DFT (PBE) gives trigonal ZrSiC2 (P3m1) (P3m1 ordering, 25% unlike pairs) a volume per atom of 13.4 Å3/atom. SCAN gives Pd5TlAs (P4/mmm) (-2% uniaxial strain along [100]) an electronic DOS in a window of about ±0.2 eV centered on the Fermi energy of 0.153 states/eV per atom. DFT (PBEsol) gives rutile tin dioxide (P42/mnm) (+3.6% shear, axes [100] and [001]) (remark: without LO-TO splitting) a highest optical phonon frequency at Γ of 733 cm-1. Experimentally, unstrained SnO2 (rutile (cassiterite), P42/mnm) has a highest zone-centre phonon of 773 cm⁻¹ (Raman). r2SCAN+D3(BJ) gives monoclinic ordered Hf0.5Zr0.5TaTe4 (P2/m) (under uniaxial strain of -2.4% in the [010] direction) a longest center-to-vertex distance in the Hf coordination polyhedron of 2.859 Å and a mean strain normal to the load axis of 0.548 %. WC predicts that L12 FeNi3 has a net spin moment of 1.18 Bohr magnetons per atom. In experiments on FeNi3 (Pm-3m), the saturation moment per atom is 1.22 μB (single crystal, 300 K, atomically ordered, volume magnetization). PET-MAD-S 1.6+D3(BJ) (machine-learned potential) predicts that orthorhombic TaNbO5 (Pmn21) (+0.75% biaxial strain parallel to (010)) has a volume per atom of 14.0 Å3/atom. mBJ gives InGa4AlN6 (P3m1) a hole effective mass mh* harmonically averaged over directions of 0.848 m_e. PET-OMat-S (machine-learned potential) gives tetragonal MnFeCo6 (P4/mmm) a c44 of 126.2 GPa, a Poisson's ratio (Voigt–Reuss–Hill average) of 0.155, a polycrystalline longitudinal sound velocity of 4.801 km/s, a transverse acoustic velocity vT in polycrystalline form of 3.067 km/s and a θD from elastic constants of 451.7 K.